First-principles data

crystal	symmetry	method	result	observed
ScAlO3 (scandium aluminum oxide)	R-3c	GGA-PBE	enthalpy of formation -3.15 eV/atom	-
KClO4	I41/a	rev-vdW-DF2	total magnetic moment per atom 0.00 Bohr magnetons per atom	-
Pb2AuI7 (lead gold iodide)	I2_12_12_1	GGA-PBE	total magnetic moment per atom 0.00 Bohr magnetons per atom	-
RbSc(SO4)2	P-3	r²SCAN	D_calc 2.94 g/cm3; energy relative to the most stable decomposition products -22 meV per atom; cohesive energy (E_coh) 5.00 eV/atom	-
Li2MnO3	Fddd	r2SCAN+U	highest magnetic moment on any atom 2.62 Bohr magnetons; magnetisation μ0M 0.71 T; energy change from FM to the most stable non-FM ordering 3 meV per magnetic atom	Li2MnO3 (C2/m): ordered moment 2.345 μB (for Mn, 6 K, neutron powder diffraction)
RbTl2SbF6	Cm	r2SCAN+rVV10	total magnetic moment per atom 0.00 Bohr magnetons per atom	-
Pd2Ga intermetallic	P6/mmm	r²SCAN	volume 15.3 Å^3/atom	Pd2Ga (Pnma): volume 14.43 Å³/atom (295 K, diffraction)
Li4CuAlSe4	P-1	HSE	calculated band gap Eg 3.29 eV	-